First-principles data

According to rVV10+U, monoclinic Zn₄Se₂STe (Pm, No. 6) has a CBM effective mass of 0.10 m_0.

According to DFT-r2SCAN, rhombohedral MgCd₃Te₄ (R3m, No. 160) has a crystal density of 5.188 g cm⁻³, a mean distance to the closest neighbouring atom of 2.824 Å, a unit-cell edge length a of 4.624 Å, a unit cell dimension c of 45.22 Å and an average nearest-neighbor distance at the 4-coordinate Te site of 2.830 Å.

At the SG4 level, Au4Si (I-42m) (-4.5% uniaxial strain along [110]) shows a minimum optical phonon frequency ω_min at the Γ point (imaginary modes negative) of 29.08 cm⁻¹.

At the PET-OMAD-S (machine-learned potential) level, tetragonal Sr₂SeH₂ (I4/mmm, No. 139) shows a minimum optical phonon frequency ω_min at the Γ point (imaginary modes negative) of 86.80 cm⁻¹.

At the rigid-ion Morse (force field) level, orthorhombic SrTiSi₂O₇ (Cmcm, No. 63) ([001] axis strained uniaxially by +1.5%) shows a cell volume per atom of 12 Å^3/atom.

In the lab, Sr3Fe2O5 (Immm) at ambient pressure shows an ordered moment of 2.76 μB (for Fe, 1.4 K, neutron powder diffraction). At the r2SCAN+rVV10 level, Sr3Fe2O5 (Immm) (at 6 GPa) shows a D(E) averaged from about 0.2 eV below to about 0.2 eV above EF of 0.223 states/eV per atom, a spin polarisation near the Fermi level of -68.62 % and a maximum spin magnetic moment on a single atom of 3.202 μB.

At the MACE-MPA-0 (machine-learned potential) level, Fe2CoNiPd4P4 (I-42m) (remark: without LO-TO splitting) shows a highest phonon wavenumber at q = 0 (without LO–TO splitting) of 393 cm⁻¹.

According to DFT-r2SCAN, trigonal Nb₃Co₂Cu (P-3m1, No. 164) ([11-20] axis strained uniaxially by -2%) has a cell volume per atom of 14 Å^3/atom.

According to PBEsol+DMFT, K2SrNi2S4 (C2/m) has a maximum dynamically screened moment of a d shell in the paramagnetic state of 0.465 μB, a largest instantaneous d-shell moment m_inst of 1.141 μB and a mass enhancement m*/m of 1.616.

According to DFT (LDA), hexagonal Sc₆CuP₂ (P-62m, No. 189) has a D(E) averaged from about 0.2 eV below to about 0.2 eV above EF of 1.394 states/eV per atom and a maximum spin magnetic moment on a single atom of 0.000 μB.

According to DFT-PBEsol, YGaCu2Te4 (P2/m) has an isotropic shear modulus μ (Hill approximation) of 15.05 GPa, a Young's modulus (Voigt–Reuss–Hill average) of 40.40 GPa, a Poisson's ratio (Hill) of 0.342, a longitudinal acoustic velocity (polycrystalline average) of 3.153 km s⁻¹, a transverse acoustic velocity vT in polycrystalline form of 1.544 km s⁻¹ and an elastic Debye temperature θD of 173.9 K.

According to DFT-r2SCAN, orthorhombic RuPtCuAl (Pmmm, No. 47) has a minimum optical phonon frequency ω_min at the Γ point (imaginary modes negative) of 98.32 cm⁻¹.

According to DFT-PBEsol, tetragonal ZrHf₂Mo (P4/mmm, No. 123) (using the ZrTi₂Mo cell parameters) has a product of resistivity and electron mean free path in the ab plane of 4.558 10⁻¹⁶ Ω m² and a product of resistivity and electron mean free path along the c direction of 8.079 10⁻¹⁶ Ω m².

According to DFT-HSE06, rhombohedral AgRhSe₂ (R3m, No. 160) has a unit-cell edge length a of 3.725 Å, a unit cell dimension c of 20.71 Å, a crystal density of 7.379 g cm⁻³ and a mean distance to the closest neighbouring atom of 2.502 Å.

According to DFT-PBEsol, NaCl-type SnAs (pressurized to 4 GPa) (remark: without LO-TO splitting) has a highest phonon wavenumber at q = 0 (without LO–TO splitting) of 118 cm⁻¹.

At the PBEsol+D3 level, monoclinic Ca₂AlGa₃Te₈ (Pm, No. 6) (remark: doubtful: it includes the strain energy of another functional's geometry) shows an excess enthalpy over a mechanical mixture of Cccm CaAl₂Te₄ and Cccm CaGa₂Te₄ of 0.414 meV per atom.

According to DFT-PBEsol, tetragonal Zn₂Hg₃Te₅ (I-4m2, No. 119) has a heat of formation of -0.2 eV per atom.

At the DFT-HSE06 level, tetragonal SrAgIn₂Sn (I4mm, No. 107) shows a computed electronic band gap of 0.0 eV.

At the PET-OMat-S (machine-learned potential) level, Zr3AlC (Pm-3m) (remark: without LO-TO splitting) shows a highest phonon wavenumber at q = 0 (without LO–TO splitting) of 594 cm⁻¹.

At the MACE-MPA-0 (machine-learned potential) level, BaCaPt2O6 (Amm2) shows a heat of formation of -1.6 eV per atom.

At the r2SCAN0+SOC level, rhombohedral Y₂LuAlO₆ (R-3, No. 148) (biaxially strained by +2% in the (10-10) plane) shows a computed direct gap Eg,dir of 7.014 eV.

According to DFT-r2SCAN, cubic Mn₃Pt (Pm-3m, No. 221) (remark: doubtful) has a highest zone-center phonon frequency of the computed cell of 309.4 cm⁻¹.

According to DFT-PBEsol, hexagonal Pd₂InAl (P6₃/mmc, No. 194) has a D(E) averaged from about 0.2 eV below to about 0.2 eV above EF of 0.314 states/eV per atom, an isotropic shear modulus μ (Hill approximation) of 48.11 GPa, a Young's modulus (Voigt–Reuss–Hill average) of 129.4 GPa, a relative total energy (P4/mmm phase taken as zero) of 52.97 meV per atom, a Poisson's ratio (Hill) of 0.345 and a longitudinal acoustic velocity (polycrystalline average) of 4.789 km s⁻¹.

At the DFT-HSE06 level, hexagonal Ca₂PtAuP₂ (P-6m2, No. 187) shows a cell volume per atom of 20 Å^3/atom.